{"formula": "AlCo2Ga", "sg": "P4/mmm, No. 123", "case": "+1% equibiaxial strain in (110)", "xc": "RPBE", "density of states within about 0.2 eV of the Fermi energy [states/eV per atom]": 0.564, "average Fermi velocity [10⁵ m/s]": 2.452, "E_strained − E_unstrained [meV atom⁻¹]": 2.460, "mean in-plane normal stress in the tension-positive convention [GPa]": 3.172}
{"formula": "Pb3Y", "sg": "Pm-3m, No. 221", "xc": "LDA (VWN)", "density of states within about 0.2 eV of the Fermi energy [states/eV per atom]": 0.526}
{"formula": "alpha-Zr", "sg": "P6_3/mmc, No. 194", "xc": "DFT (PBEsol)", "density of states within about 0.2 eV of the Fermi energy [states/eV per atom]": 1.015}
{"formula": "Rh", "case": "pressurized to 10 GPa", "xc": "DFT (PBEsol)", "density of states within about 0.2 eV of the Fermi energy [states/eV per atom]": 1.189, "average Fermi velocity [10⁵ m/s]": 6.529, "T_m [K]": 2596, "lab value": "Rh (fcc, Fm-3m) at ambient pressure: melting point 2239 K"}
{"formula": "Ru2Ta3", "sg": "P4/mmm, No. 123", "case": "-1% equibiaxial strain in (100)", "xc": "DFT (PBEsol)", "density of states within about 0.2 eV of the Fermi energy [states/eV per atom]": 0.920, "E_strained − E_unstrained [meV atom⁻¹]": 0.103, "mean in-plane normal stress in the tension-positive convention [GPa]": -0.250}
{"formula": "L12 FePt3", "xc": "DFT (PBEsol)", "remark": "not the ground state", "density of states within about 0.2 eV of the Fermi energy [states/eV per atom]": 1.125, "average Fermi velocity [10⁵ m/s]": 2.985, "spin polarization ratio near the Fermi energy [%]": -35.43, "maximum local spin moment [μB]": 3.267, "lab value": "ordered moment 3.3 μB (for Fe, neutron diffraction)"}
{"formula": "InZn", "sg": "Pmma, No. 51", "xc": "DFT (PBE)", "density of states within about 0.2 eV of the Fermi energy [states/eV per atom]": 0.389, "average Fermi velocity [10⁵ m/s]": 11.84}
{"formula": "Se2Ti", "case": "sheet", "xc": "DFT (PBE)", "density of states within about 0.2 eV of the Fermi energy [states/eV per atom]": 0.302}
{"formula": "RuCu2Al6", "sg": "I4/mmm", "case": "+3% biaxial strain in the (001) plane", "xc": "DFT (PBEsol)", "density of states within about 0.2 eV of the Fermi energy [states/eV per atom]": 0.438, "mean in-plane normal stress in the tension-positive convention [GPa]": 4.716}
{"formula": "CuMn2NiSb2", "sg": "R3m, No. 160", "case": "under uniaxial strain of -1.6% in the [0001] direction", "xc": "DFT (PBE)", "density of states within about 0.2 eV of the Fermi energy [states/eV per atom]": 0.350, "spin polarization ratio near the Fermi energy [%]": 2.70, "maximum local spin moment [μB]": 3.964}
{"formula": "AlBP2", "sg": "P-3m1, No. 164", "xc": "r2SCAN+rVV10", "density of states within about 0.2 eV of the Fermi energy [states/eV per atom]": 0.285}
{"formula": "GaIn2Sb4Y", "sg": "Pmm2, No. 25", "xc": "optB86b-vdW", "density of states within about 0.2 eV of the Fermi energy [states/eV per atom]": 0.480}
{"formula": "CSiTa2", "sg": "R-3m, No. 166", "xc": "r2SCAN meta-GGA", "density of states within about 0.2 eV of the Fermi energy [states/eV per atom]": 0.637, "average Fermi velocity [10⁵ m/s]": 5.377}
{"formula": "N2NbTa", "sg": "P-6m2, No. 187", "case": "under uniaxial strain of +2% in the [0001] direction", "xc": "WC", "density of states within about 0.2 eV of the Fermi energy [states/eV per atom]": 0.056}
{"formula": "InBi", "sg": "Pm-3m", "xc": "DFT (PBEsol)", "density of states within about 0.2 eV of the Fermi energy [states/eV per atom]": 0.587, "average Fermi velocity [10⁵ m/s]": 11.64, "relative energy vs. the P4/nmm polymorph [meV atom⁻¹]": 55.31}
{"formula": "Au3Mg", "sg": "Pm-3m, No. 221", "xc": "WC", "density of states within about 0.2 eV of the Fermi energy [states/eV per atom]": 0.319, "average Fermi velocity [10⁵ m/s]": 10.48}
{"formula": "PtSe4Ti", "sg": "P2/m, No. 10", "xc": "vdW-DF-C09", "remark": "doubtful", "density of states within about 0.2 eV of the Fermi energy [states/eV per atom]": 0.251}
{"formula": "AlPbRh4Zr2", "sg": "R-3m, No. 166", "xc": "rVV10", "density of states within about 0.2 eV of the Fermi energy [states/eV per atom]": 0.650}
{"formula": "rock-salt LaAs", "sg": "Fm-3m", "case": "-1.5% biaxial strain in the (110) plane", "xc": "r2SCAN meta-GGA", "remark": "doubtful", "density of states within about 0.2 eV of the Fermi energy [states/eV per atom]": 0.041}
{"formula": "HgTe2Zn", "sg": "R-3m, No. 166", "xc": "rSCAN", "density of states within about 0.2 eV of the Fermi energy [states/eV per atom]": 0.562, "average Fermi velocity [10⁵ m/s]": 5.972}
{"formula": "AuSb3", "sg": "P4/mmm, No. 123", "xc": "optB88-vdW", "remark": "doubtful", "density of states within about 0.2 eV of the Fermi energy [states/eV per atom]": 0.468, "average Fermi velocity [10⁵ m/s]": 10.25}
{"formula": "VW2", "sg": "Fmmm, No. 69", "case": "biaxially strained by +1.6% in the (001) plane, cell otherwise fixed", "xc": "r2SCAN meta-GGA", "density of states within about 0.2 eV of the Fermi energy [states/eV per atom]": 0.559, "average Fermi velocity [10⁵ m/s]": 6.007}
{"formula": "HfN3VZr", "sg": "P3m1, No. 156", "case": "-0.8% equibiaxial strain in (0001)", "xc": "revTPSS", "remark": "doubtful", "density of states within about 0.2 eV of the Fermi energy [states/eV per atom]": 0.493}
{"formula": "Ti", "sg": "P6/mmm, No. 191", "xc": "r2SCAN meta-GGA", "density of states within about 0.2 eV of the Fermi energy [states/eV per atom]": 0.812, "average Fermi velocity [10⁵ m/s]": 2.244, "VRH shear modulus G [GPa]": 68.67, "Hill Young's modulus E_H [GPa]": 172.6, "total energy relative to the hexagonal close-packed (A3) phase [meV atom⁻¹]": -15.08, "ν (Hill average)": 0.257, "lab value": "shear modulus 60 GPa (polycrystal, resonant ultrasound), Young's modulus 152 GPa (polycrystal, resonant ultrasound); Ti (P63/mmc): Poisson's ratio 0.31 (polycrystal, 298 K)"}
{"formula": "AlNbC2", "sg": "R-3m", "xc": "SCAN", "density of states within about 0.2 eV of the Fermi energy [states/eV per atom]": 0.150, "average Fermi velocity [10⁵ m/s]": 7.322}
{"formula": "AlCdGaS4", "case": "sheet", "xc": "DFT (PBEsol)", "density of states within about 0.2 eV of the Fermi energy [states/eV per atom]": 0.244}
{"formula": "WMo3", "sg": "P2/m", "case": "+2.4% uniaxial strain along [001]", "xc": "DFT (PBEsol)", "density of states within about 0.2 eV of the Fermi energy [states/eV per atom]": 0.573, "average Fermi velocity [10⁵ m/s]": 7.075, "stress along the uniaxial loading direction (positive for tension) [GPa]": 7.907}
{"formula": "Sb", "sg": "Pm-3m, No. 221", "case": "pressurized to 2 GPa", "xc": "DFT (PBE)", "remark": "doubtful", "density of states within about 0.2 eV of the Fermi energy [states/eV per atom]": 0.472}
{"formula": "BiTiO3", "sg": "R3m", "xc": "LAK", "density of states within about 0.2 eV of the Fermi energy [states/eV per atom]": 0.686}
{"formula": "AgCuSn", "sg": "I4/mmm, No. 139", "xc": "BLYP", "density of states within about 0.2 eV of the Fermi energy [states/eV per atom]": 0.318}
{"formula": "PdNi3Sn4", "sg": "Pm", "xc": "DFT (PBE)", "density of states within about 0.2 eV of the Fermi energy [states/eV per atom]": 0.284}
{"formula": "Ge4Ni3Pt", "sg": "R3, No. 146", "xc": "r2SCAN meta-GGA", "density of states within about 0.2 eV of the Fermi energy [states/eV per atom]": 0.371}